First-principles data

With DFT-r2SCAN, we obtain for NaSbTe2 (space group P6_3/mmc) a calculated band gap of 0.67 eV. Experiment gives NaSbTe2 (alloy, Fm-3m) a band gap of 0.47 eV.
Calculations on EuPt4B (space group P6/mmm) with DFT-r2SCAN yield a calculated band gap of 0.00 eV.
With DFT-HSE06, we obtain for K4SCl2 (space group R-3m) a calculated band gap of 3.58 eV.
With DFT-HSE06, we obtain for ThNI (space group P4/nmm) a calculated band gap of 3.68 eV.
With DFT-HSE06, we obtain for Sr2AlSbO6 (space group Fm-3m) a calculated band gap of 4.13 eV.
With DFT-HSE06, we obtain for Sr3SnTe4 (space group Pm-3m) a calculated band gap of 1.01 eV.
Calculations on CdI2-type MgI2 (space group P-3m1) with DFT-HSE06 yield a calculated band gap of 4.46 eV.
Calculations on SbOCl (space group P2_1/m) with DFT-HSE06 yield a calculated band gap of 3.13 eV.
With DFT-PBE, we obtain for Sr2Au3Ge5 (space group Ibam) a calculated band gap of 0.00 eV.
With DFT-HSE06, we obtain for LiIr(SO4)2 (space group C2/m) a calculated band gap of 3.64 eV.
With DFT-HSE06, we obtain for Pr4Sc5Rh7O24 (space group P2_1/c) (remark: 4f levels left out) a calculated band gap of 2.51 eV.
With DFT-r2SCAN, we obtain for HoNiB4 (space group Pbam) (remark: 4f levels left out) a calculated band gap of 0.00 eV.
With DFT-PBE, we obtain for Sc3Re2Ga3 (space group P6_3/mcm) a calculated band gap of 0.00 eV.
With G0W0 with spin-orbit coupling, we obtain for BaPb2S3 (space group P-3m1) a calculated band gap of 1.59 eV.
Calculations on rhombohedral As2Te3 with optB86b-vdW yield a calculated band gap of 0.11 eV. Experimentally, As2Te3 (alpha, monoclinic, C2/m) has a band gap of 0.46 eV.
With r2SCAN+rVV10, we obtain for NaSn(SO4)F (space group P-1) a calculated band gap of 3.96 eV.
With DFT-HSE06, we obtain for BaSrS2 (space group R-3m) a calculated band gap of 3.22 eV.
Calculations on ScOF (space group I4/mmm) with DFT-HSE06 yield a calculated band gap of 5.31 eV.
Calculations on Y(OH)2Br (space group P2_1/m) with DFT-HSE06 yield a calculated band gap of 5.15 eV.
With DFT-r2SCAN, we obtain for LaFe3CoP12 (space group R-3) a calculated band gap of 0.27 eV.
With DFT-r2SCAN, we obtain for LiPtH (space group R-3m) a calculated band gap of 0.00 eV.
Calculations on Au2BrCl (space group Pmma) with r2SCAN+rVV10 yield a calculated band gap of 1.74 eV.
Calculations on K2SiP2 (space group Ibam) with DD-r2SCANH yield a calculated band gap of 2.56 eV.
With DFT-HSE06, we obtain for AsP (space group Cmc21) a calculated band gap of 0.50 eV. In experiments on AsP (alloy, Cmce), the band gap is 0.23 eV (FTIR absorption).